Computed values

compound	symmetry	system	theory	result	lab value
RuSrO3	I4/mcm	-	WC	electronic density of states near the Fermi level (within about 0.2 eV) 0.479 states/eV per atom; degree of spin polarisation around E_F -24.07 %; maximum site-projected spin moment 1.180 μ_B	RuSrO3 (Pnma): ordered moment 1.4 μB (for Ru, at a low temperature, by neutron diffraction, on a powder)
WGeSi	I4mm	+1.5% biaxial strain in the (001) plane, other dimensions held	SevenNet-l3i5 (machine-learned potential)	ΔE vs. the undeformed cell 10.19 meV per atom; avg. in-plane stress (+ = tension) 7.168 GPa	-
ordered PbZr0.5Ti0.5O3	Amm2	+2% uniaxial strain along [100]	vdW-DF-C09	directional harmonic mean hole mass ⟨1/m_h*⟩⁻¹ 0.542 m0	-
Sn2PbC3	P3m1	-	PET-OMat-S (machine-learned potential)	V/N 17 Å^3/atom	-